compound  space group  system  method  remark  result  experimental value
Na1 Nb1 S6  Cc  -  r2SCAN meta-GGA  -  volume per atom 22 Å3/atom  -
Mn1 O4 V1  C2/c  -  r2SCAN meta-GGA  -  bulk modulus 74 GPa  -
LiNiCu2  Cmmm  (021) surface  RPBE  on (021), O next to Cu, Li and Ni, H to Cu and Ni  RPBE dissociative adsorption energy of H2O (adjacent fragments) -0.51 eV  -
Cu2 Ga2 Y1  I4/mmm  -  r2SCAN meta-GGA  -  volume per atom 17 Å3/atom  -
(001) Ga2 Mg1 S4 surface  Imma  -  r2SCAN meta-GGA  -  γ_surf 0.2 J/m^2  -
tetragonal scheelite BiVO4  I41/a  -  HSE06 hybrid DFT  -  volume per atom 13 Å3/atom  BiVO4 (Pbcn): volume = 13.46 Å³/atom (diffraction)
Ni5AsSe2  I4/mmm  -  r2SCAN meta-GGA  the magnetic order is undecided  maximum magnetic moment on an individual atom 0.14 μB; spontaneous magnetization 0.06 T; magnitude of the spin polarization at the Fermi level 29 %; energy by which FM order is favored over the best competing order 0.0 meV per magnetic atom  -
Ca3 O7 Zr2  Cmcm  -  r2SCAN meta-GGA  -  net magnetic moment μ 0.0 μ_B/atom  -
(211) O4 Pd2 Y1 surface  I4_1/a  -  r2SCAN meta-GGA  -  vacuum work function 5.0 eV  -
ordered PbTe0.5Se0.5  R-3m  -  HSE06 hybrid DFT  -  theoretical energy band gap 0.9 eV  PbTe0.5Se0.5 (alloy, Fm-3m): band gap = 0.3 eV (300 K, optical gap)
Cd1 Cs1 Lu1 Te3  Cmcm  -  HSE06 hybrid DFT  -  theoretical direct band gap 2.27 eV; bandgap calculated with spin–orbit coupling (SOC) 1.91 eV  -
4H-SiC  -  -  evGW0 from r2SCAN  -  evGW0 direct band gap 4.80 eV  SiC (3C, F-43m): smallest direct gap = 6.0 eV (298 K)